Simulation summary

1. SnPd2Mn [Fm-3m], (110)-oriented surface, d_slab = 8.9 Å: r²SCAN+rVV10 magnetic moment 1.14 μB/atom
2. lanthanum cobalt oxide [Pnma], (001)-oriented surface, d_slab = 10.8 Å: HISS magnetic moment 0.40 μB/atom
3. HfZrVS6 [Cm], sheet, 2 layers: HSEsol magnetic moment 0.11 μB/atom
4. Cr2FeSe4 [C2/m], (110)-oriented surface, d_slab = 10.2 Å: DFT-r2SCAN magnetic moment 1.21 μB/atom
5. Co3Fe [Pm-3m]: AM05 magnetic moment 1.84 μB/atom
6. CoRhCaP2 [I-4m2]: optPBE-vdW magnetic moment 0.11 μB/atom
7. VRbBr3 [P6_3/mmc], (10-10)-oriented surface, d_slab = 6.3 Å: DFT-HSE06 magnetic moment 0.60 μB/atom
8. Co2SnGe [P21/c], (001) surface, 10.7 Å film: DFT-PBEsol magnetic moment 0.11 μB/atom
9. SnCoFeCuGe [Pmma]: DFT-HSE06 magnetic moment 0.76 μB/atom
10. PtMnGe [P-6m2]: DFT (LDA) magnetic moment 1.14 μB/atom [lab value: PtMnGe (P-62c): saturation moment per atom = 1.1 μB (powder, 1.8 K, SQUID magnetometry)]
11. inverse Heusler Fe2CoSi [F-43m]: optB88-vdW magnetic moment 1.23 μB/atom [lab value: saturation moment per atom = 1.248 μB (inverse Heusler Xa (Hg2CuTi type))]
12. Al3Fe3Mn2 [Immm], (010)-oriented surface, d_slab = 5.9 Å: DFT-PBEsol (remark: doubtful) magnetic moment 0.54 μB/atom
13. Cu4Co, (0001) slab, approx. thickness: 10 Å, orientation: {111} (parent cubic basis): LDA (VWN) magnetic moment 0.28 μB/atom
14. Ni3Rh, (100) slab, ~8 Å slab cut parallel to the {0001} planes of the hexagonal parent structure: DFT-PBEsol magnetic moment 0.77 μB/atom
15. GaCo2Ir [F-43m], (110)-oriented surface, d_slab = 6.2 Å: vdW-DF magnetic moment 0.93 μB/atom
16. AlCo5 [P-62m], (10-10)-oriented surface, d_slab = 7.4 Å: DFT-HSE06 (remark: doubtful: the cells may be in different spin or electronic states, so their differences needn't come from the stated change) magnetic moment 1.61 μB/atom
17. FeRb2H4 [I4/mmm]: DFT (LDA) magnetic moment 0.29 μB/atom
18. Ni3CoFe [I4mm], (100)-oriented surface, d_slab = 7.4 Å: DFT-PBEsol magnetic moment 1.26 μB/atom
19. thallium nickelate [Pnma], (100)-oriented surface, d_slab = 10.6 Å: DFT-r2SCAN magnetic moment 0.20 μB/atom
20. Bi2NdLi3 [P-3m1]: rMS-RPBEl magnetic moment 0.51 μB/atom
21. hexagonal InNi3, (10-10)-oriented surface, d_slab = 13.7 Å: DFT-HSE06 magnetic moment 0.45 μB/atom
22. SnFe3, (10-10) slab, ~9 Å thick: MS-PBEl magnetic moment 1.81 μB/atom
23. MnNi4Ge, (100) film, about 11 Å thick (on the ordered crystal's own axes), with Au for the outermost Ni: DFT-PBEsol magnetic moment 0.65 μB/atom
24. FeLaF6 [Fm-3m]: PBEsol+U+SOC magnetic moment 0.62 μB/atom